Simulation summary

## Ir3SiO8 (Immm)
TM results
N(E) within ~0.4 eV of E_F: 0.402 states/eV per atom

## CsPdO6Br (P312), (11-20) plane strained biaxially by +2.25%
DFT-LDA results
computed direct gap E_g,dir: 1.490 eV

## HfCl4 (P2/c), +2% biaxial strain in the (001) plane
rev-vdW-DF2 results
electron band mass: 2.62 m_e

## MgCu2SiTe4 (I-42m)
PET-OMat-S+D3(BJ) (machine-learned potential) results
mean atomic volume: 27.1 Å³ per atom

## ZrGa2-type TiAl2
GGA-PBEsol results
mean atomic volume: 15.6 Å³ per atom
measured: volume 16.09 Å³/atom (diffraction)

## MgHg3Se2Te2 (Cmm2), using the MgCd3Se2Te2 cell parameters
mBJ results
strong optical absorption onset E_onset at 10 μm⁻¹: 2.077 eV
power reflection coefficient at 589 nm: 30.27 %
refractive index at 589 nm: 3.360
refractive index at 193 nm: 2.259
k (193 nm): 1.848

## Ba2CdSe3 (Pnma), using the Ba2CdS3 cell parameters
r²SCAN results
computed direct gap E_g,dir: 2.216 eV

## BiNi2GaO6 (R3), (11-20) plane strained biaxially by -1.2%
GGA-PBEsol results
mean atomic volume: 10.3 Å³ per atom